DFT results

formula; symmetry; case; functional; result; expt.
Cu1 Nb1 O3; P2₁/c; -; HSE06; calculated band gap Eg 1.8 eV; Cu1 Nb1 O3 (C2/m): optical gap = 2.0 eV (at an unstated temperature)
Ge1 Pb1 Te6; P4/mmm; -; GGA-PBEsol; calculated band gap Eg 0.0 eV; -
As1 Ga2 P1; P4̄m2; in the unit cell of In₂PAs; r²SCAN; frequency of the lowest Γ-point optical mode (negative values denote imaginary frequencies) 99.81 cm⁻¹; -
GeSi7; R-3m; +0.8% biaxial strain in the (0001) plane; HSE06; "density of states within about 0.2 eV of the Fermi energy 0.370 states/eV per atom; strain energy Es 1.419 meV/atom; mean biaxial stress (tension positive) 1.298 GPa"; -